Calculated properties

Crystal & Space group & Theory & Formation energy [eV per atom] & experiment \\
\hline
orthorhombic LiAl(CN2)2 & No. 58 & DFT (LDA) & -0.73 & - \\
NaNbSi2O7·3H2O & P1 & DFT-r2SCAN & -2.03 & - \\
hexagonal Mg2AsI & No. 186 & DFT-r2SCAN & -0.93 & - \\
NaBa3SbO6 & R-3c & DFT-HSE06 & -2.33 & - \\
monoclinic KAsH2 & No. 4 & r²SCAN+rVV10 & -0.30 & - \\
trigonal Li3Pd2Pt & No. 164 & DFT-r2SCAN & -0.48 & - \\
TmCuNiMnO6 & R3 & DFT-r2SCAN & -1.95 & - \\
TlH3S2 & Pmma & r²SCAN+rVV10 & -0.18 & - \\
tetragonal CuTlGa3 & No. 129 & DFT-r2SCAN & 0.01 & - \\
tetragonal YAuAs2 & No. 129 & r²SCAN+rVV10 & -0.84 & - \\
LaSbTe & P4/nmm & DFT-r2SCAN & -1.48 & - \\
cubic ordered NiGa0.5Al0.5 & No. 225 & DFT-r2SCAN & -0.52 & - \\
Cs2Bi2GeTe5 & R3m & r²SCAN+rVV10 & -0.58 & - \\
tetragonal KN3 & I4/mcm & DFT-r2SCAN & -0.19 & formation enthalpy = 1.381 kJ/mol (thermochemical measurement) \\
tetragonal B2O3 & No. 92 & r²SCAN+rVV10 & -2.54 & B2O3 (amorphous): formation enthalpy = -1254.5 kJ/mol, or -2.6005 eV/atom (298 K) \\
tetragonal NaMnSb & No. 129 & DFT-r2SCAN & -0.42 & - \\
tetragonal LaBiO2Te & No. 107 & r²SCAN+rVV10 & -2.16 & - \\
hexagonal K7NaSe3 & No. 186 & r²SCAN+rVV10 & -0.95 & - \\
tetragonal Sc2RhO2 & No. 139 & DFT-PBEsol & -2.19 & - \\
tetragonal Ba2SiP4 & No. 122 & r²SCAN+rVV10 & -0.97 & - \\
cubic La3Mg & No. 221 & DFT-r2SCAN & -0.04 & - \\
monoclinic RbNaSb2S4 & No. 13 & r²SCAN+rVV10 & -0.81 & - \\
rhombohedral Cd2SiF6 & No. 160 & DFT-r2SCAN & -2.64 & - \\
rhombohedral TbAl3(BO3)4 & No. 155 & DFT-r2SCAN & -3.09 & - \\